Simulation summary

crystal	space group	system	method	remark	theoretical smallest direct gap [eV]	lab value
Ge2SiN4	I-42d	-2.4% biaxial strain in the (001) plane	DFT (PBEsol)	-	2.852	-
WMoSe3Te	P3m1	at 4.5 GPa	HSE06@PBE	-	1.778	-
Li8HfO6	R-3	-	HSE06@PBE	-	7.433	-
NaLiTaNbO6	R3	+2.4% biaxial strain in the (0001) plane	GLLB-SC	-	5.461	-
BiAlO3	R3m	at 7.5 GPa	HSE06@PBE	-	3.815	-
cubic SrF2	Fm-3m, no. 225	under biaxial strain of -0.75% in the (001) plane	PBE0	-	9.944	-
CuAu-ordered GaP0.5As0.5	P-4m2, no. 115	uniaxial strain ε = -0.5% along [001]	HSE06@PBE	-	1.923	GaP0.5As0.5 (alloy, F-43m): smallest direct gap 2.04 eV (polycrystal, 1e+17 carriers per cm³, 300 K, electroreflectance)
trigonal ordered WSe1.5Te0.5	P3m1, no. 156	uniaxial strain ε = -3% along [11-20]	HSE06@PBE	-	1.881	-
rhombohedral CdPbSeTe	R3m, no. 160	-	r2SCAN meta-GGA	-	1.386	-
rhombohedral ordered LiTa0.5Nb0.5O3	R3, no. 146	-	HSE06 hybrid DFT	-	5.101	-
monoclinic Sc5AlN6	C2/m, no. 12	-	optB86b-vdW	doubtful: the gap is so narrow that the bands may be crossed or inverted	0.379	-
monoclinic ordered In0.25Al0.75As	Pm, no. 6	-	GW (G0W0@PBE)	-	1.775	-
Hf2SnSiO8	I-4m2	-	DFT-LDA	-	3.442	-
Ba2ZrTiO6	Fm-3m	-	RPBE	-	2.422	-
rhombohedral ordered CdSe0.4Te0.6	R3m, no. 160	-	PBE0	-	1.553	-
TaVO5	P4/nmm	-	DFT (PBEsol)	-	1.923	-
cubic SrTiO3	Pm-3m, no. 221	-	GW (G0W0@PBE)	-	3.673	smallest direct gap 3.75 eV (perovskite, ellipsometry)
cubic NaMgF3	-	-	HSE06@PBE	-	8.739	-
cubic AlSb	F-43m, no. 216	uniaxial strain ε = -2.4% along [110]	HSE06 hybrid DFT	-	2.287	unstrained AlSb (zincblende, F-43m): smallest direct gap 2.3 eV (295 K, critical point E0, electroreflectance)
MgY2O4	I4/mmm	on the lattice of MgLa2O4	HSE06 hybrid DFT	-	4.471	-
cubic PbTiO3	Pm-3m	-	DFT (PBEsol)	-	1.557	-
TiO2	-	nanosheet	HSE06 hybrid DFT	-	4.636	-
monoclinic YInAlN3	P2_1, no. 4	+3.6% [100]/[010] shear strain	mBJ	-	3.347	-
tetragonal Mg2YCP	P4mm, no. 99	-	SCAN	doubtful: the gap is so narrow that the bands may be crossed or inverted	0.184	-